DFT results

With LDA, we obtain for ZrPtS₄ in P2/m, #10 (-1.5% uniaxial strain along [010]) a calculated bandgap of 0.52 eV.

With PBE, we obtain for ordered W₀.₅Mo₀.₅N in P6₃/mmc, #194 a near-Fermi-level density of states (DOS, window half-width ≈ 0.4 eV) of 0.359 states/eV per atom.

Calculations on magnesite (MgCO₃) in R3̄c, #167 with PBE yield a calculated bandgap of 4.97 eV.

Calculations on trigonal Se in P3₂21, #154 (+2% uniaxial strain along [0001]) with MACE-MPA-0+D3(BJ) (machine-learned potential) (remark: doubtful: it relaxed to a cell whose proportions differ from the given one's by over 8%) yield an E(ε) − E(0) of 1.057 meV/atom and a uniaxial stress (+ tensile, − compressive) of 0.593 GPa.

Calculations on Cu₂CN₂ in I4/mmm, #139 (-0.75% biaxial strain in the (100) plane) with GW (G0W0 from PBE) yield a calculated lowest direct band-gap energy E_dir of 1.935 eV.

Calculations on Mg₃H₄Se₅ in P3̄m1, #164 (at 4 GPa) with HSE06 yield a calculated lowest direct band-gap energy E_dir of 3.306 eV.

With PBE, we obtain for ordered Ta₀.₅Nb₀.₅N in Pmm2, #25 (remark: doubtful: it includes the strain energy of another functional's geometry) a relative energy taking the P6̄m2 atomic ordering with 25% unlike-species pairs as zero of -0.571 meV/atom.

Calculations on RbNaGeF₆ in P3m1, #156 with PBE yield an average volume per atom of 17.1 Å^3/atom.

Calculations on MgLa₂TiO₆ in P4/mmm, #123 with PBEsol yield a ΔHf of -3.23 eV/atom.

Experiment gives ZnS (wurtzite, P63mc) a melting point of 2123 K (at 150 atm). With r²SCAN, we obtain for zinc-blende ZnS in F4̄3m, #216 a melting point of 1791 K.

Calculations on ordered Mg₀.₅Zn₀.₅O in Cm, #8 (+1.5% biaxial strain in the (001) plane) with PBEsol yield an average volume per atom of 12.0 Å^3/atom.

With LDA, we obtain for Ga₄NAs₃ in I4̄2m, #121 an average volume per atom of 19.0 Å^3/atom.

Calculations on ordered Pb₂ZnSe₂Te₀.₅S₀.₅ in Amm2, #38 with PBEsol (remark: doubtful) yield a near-Fermi-level density of states (DOS, window half-width ≈ 0.4 eV) of 0.082 states/eV per atom.

With r²SCAN, we obtain for Sc₂AsPO₈ in I4̄m2, #119 (-0.75% biaxial strain in the (001) plane) a unit cell dimension a of 6.629 Å, a c lattice constant of 5.997 Å, a theoretical density of 4.081 g/cm^3, an avg. NN distance rNN of 1.700 Å, a d_min(Sc–first shell) of 2.095 Å and a longest Sc–neighbour distance in the first coordination sphere of 2.343 Å.

Calculations on ordered Ba₀.₅Sr₀.₅TiO₃ in Fm3̄m, #225 (+4.5% shear strain between [110] and [001]) with rigid-ion Morse (force field) yield an E(ε) − E(0) of 10.12 meV/atom and a shear stress of 5.782 GPa.

As measured, MgSiO3 (R-3) has a volume of 8.75 Å³/atom (diffraction). With rigid-ion Morse (force field), we obtain for akimotoite (MgSiO₃) in R3̄, #148 an average volume per atom of 9.3 Å^3/atom.

Experimentally, GaAs (P63mc) has a highest zone-centre phonon of 267 cm⁻¹ (nanostructure, Raman scattering at room temperature). Calculations on wurtzite GaAs (on the lattice of AlAs) with GFN1-xTB (tight binding) (remark: without LO-TO splitting) yield a highest-frequency Γ mode without LO–TO splitting of 265 cm^-1.

Calculations on ordered SnS₀.₂₅Se₀.₂₅Te₀.₅ in C2/m, #12 with MACE-MPA-0 (machine-learned potential) yield a bulk modulus of 43 GPa.

Calculations on CsRbPtI₆ in F4̄3m, #216 (-2.4% biaxial strain in the (111) plane, other dimensions held) with r²SCAN yield an avg. NN distance rNN of 2.974 Å, a d_min(Pt–first shell) of 2.691 Å and a longest Pt–neighbour distance in the first coordination sphere of 2.691 Å.

With Tersoff (force field), we obtain for diamond (C) (+1% biaxial strain in the (001) plane) an E(ε) − E(0) of 4.102 meV/atom and a direction-averaged in-plane stress σip (positive for tension) of 11.38 GPa.

Calculations on cubic PbTiO₃ with r²SCAN yield a calculated bandgap of 1.97 eV.

With PBEsol, we obtain for Ti3NbN4 in Pm-3m a softest optical mode frequency at q = 0 (negative if unstable) of 198.2 cm^-1.

With PBEsol, we obtain for PdAuSn₆Bi₂ in C2, #5 a near-Fermi-level density of states (DOS, window half-width ≈ 0.2 eV) of 0.449 states/eV per atom.

Experiment gives BN (P63/mmc) a band gap of 6.5 eV (hexagonal, approximate value). With LDA, we obtain for h-BN in P6₃/mmc, #194 a calculated bandgap of 3.32 eV.

Calculations on AuBiO₂ in P4mm, #99 with vdW-DF2 (remark: doubtful: it includes the strain energy of another functional's geometry) yield a ΔHf of -0.50 eV/atom.

Calculations on SrSnO3 in R-3 (-3% uniaxial strain along [0001], other dimensions held) with PBEsol yield an E(ε) − E(0) of 6.718 meV/atom and a uniaxial stress (+ tensile, − compressive) of -4.729 GPa.

Measurements on CsI (CsCl type, Pm-3m) find an electron mass of 0.96 m_e (polaron mass). With PBEsol, we obtain for rock-salt CsI a CBM effective mass of 0.34 m₀.

Calculations on Sc₃InAl₂N₆ in Cm, #8 with PBEsol yield a calculated lowest direct band-gap energy E_dir of 1.182 eV.

In the lab, unstrained BaFe2As2 (ThCr2Si2 type, I4/mmm) shows a = 3.962, c = 13.017 Å (298 K). With PBE, we obtain for tetragonal BaFe2As2 in I4/mmm (-0.75% biaxial strain in the (110) plane) (remark: doubtful) a unit cell dimension a of 3.965 Å, a c lattice constant of 12.53 Å, a theoretical density of 6.725 g/cm^3, an avg. NN distance rNN of 2.532 Å, a d_min(As–first shell) of 2.317 Å and a longest As–neighbour distance in the first coordination sphere of 2.317 Å.

Calculations on SiO₂ in I4₁/amd, #141 with SevenNet-0 (machine-learned potential) yield a total energy with respect to the C2/c structure of 256.2 meV/atom.

With HSE06@PBE, we obtain for Ga₂PBr in R3m, #160 a calculated bandgap of 1.73 eV.

Calculations on Ru2RhCo in Pmm2 (+1% biaxial strain in the (001) plane) with r²SCAN yield a net magnetic moment μ of 0.00 Bohr magnetons per atom.